DFT results

A (0001)-oriented surface of Au₂Cu [P3̄m1] (6.6 Å thick film) was studied in DFT-PBEsol, where its electron work function equals 4.90 eV.

Within PBE+D2, a (112̄0)-oriented surface of MoN₂Nb [P6̄m2] (8.8 Å thick film) is found to have an electron work function of 4.11 eV.

In experiments on CuO (tenorite, C2/c), the work function is 5.3 eV. Within vdW-DF-cx, a (101)-oriented surface of copper monoxide [P4₂/mmc] (10.1 Å thick film) is found to have an electron work function of 5.54 eV.

In experiments on C (graphene, P63/mmc), the work function is 4.6 eV (monolayer). A free-standing 2D crystal of graphite (carbon) [P6₃/mmc] (N = 2 layers) was studied in DFT (LDA), where its electron work function equals 4.52 eV.

A sheet of GeBi2Te4 [R3m] (2 layers) was studied in DFT (LDA) (remark: doubtful), where its electron work function equals 5.46 eV.

Within PBE+D3, a (001)-oriented surface of Ag₂Li [P2/m] (6.7 Å thick film) is found to have an electron work function of 4.04 eV.

The (10-10) surface of CaMg2 [P63/mmc] (16.1 Å film) was studied in DFT-PBEsol, where its electron work function equals 3.19 eV.

Experimentally, the (110) surface of Mo (Im-3m) has a work function of 4.95 eV ((110) face). Within DFT (LDA), a (110)-oriented surface of molybdenum [Im3̄m] (20.1 Å thick film) is found to have an electron work function of 4.47 eV.

A (101̄0)-oriented surface of C₂NbV [R3̄m] (5.3 Å thick film) was studied in DFT-PBEsol, where its electron work function equals 3.97 eV.

The (100) surface of La2Sb [I4/mmm] (4.6 Å film) was studied in DFT-PBE, where its electron work function equals 1.74 eV.

A (110)-oriented surface of Al₂NiRu [P4/mmm] (4.2 Å thick film) was studied in DFT-PBE, where its electron work function equals 4.75 eV.

A (112̄0)-oriented surface of CoCuPt [P3m1] (4.0 Å thick film) was studied in DFT-r2SCAN, where its electron work function equals 4.71 eV.

A (010)-oriented surface of InSn [Cmme] (6.9 Å thick film) was studied in DFT-r2SCAN, where its electron work function equals 4.02 eV.

A (010)-oriented surface of GeSiTi [C2/c] (4.2 Å thick film) was studied in DFT (LDA), where its electron work function equals 4.79 eV.

The (11-20) surface of Co2PBr [P-6m2] (8.1 Å film) was studied in DFT-PBEsol, where its electron work function equals 4.91 eV.

A free-standing 2D crystal of 1T-titanium(IV) selenide (layer count 1) was studied in DFT-PBEsol, where its electron work function equals 5.42 eV.

A (112̄0)-oriented surface of Al₂Cu₃Ni₃ [R3̄m] (6.1 Å thick film) was studied in r2SCAN+rVV10, where its electron work function equals 4.92 eV.

Within DFT-PBE, a (110)-oriented surface of NiRu₃ [Cmc2₁] (9.0 Å thick film) is found to have an electron work function of 4.78 eV.

Within PBE+D3(BJ), a (112̄0)-oriented surface of ordered Sn₀.₅Si₀.₅C [P3m1] (5.0 Å thick film) is found to have an electron work function of 4.68 eV.

Within DFT (LDA), a (101̄0)-oriented surface of C₃NbTa₂ [P3̄m1] (8.1 Å thick film) is found to have an electron work function of 4.49 eV.

Experiment gives Sb (R-3m) a work function of 4.7 eV. The (11-20) surface of rhombohedral Sb [R-3m] (8.8 Å film) was studied in DFT-PBE, where its electron work function equals 4.32 eV.

The (10-11) surface of Cu2Al3 [R-3m] (9.8 Å film) was studied in DFT-PBE, where its electron work function equals 4.23 eV.

Within DFT-r2SCAN, a (112̄0)-oriented surface of Mg₂Sb₃ [P3̄m1] (4.8 Å thick film) is found to have an electron work function of 4.64 eV.

Within DFT-PBE, a (112̄0)-oriented film of calcium disilicide (~8 Å thick, outermost Ca replaced by Sr) is found to have an electron work function of 3.29 eV.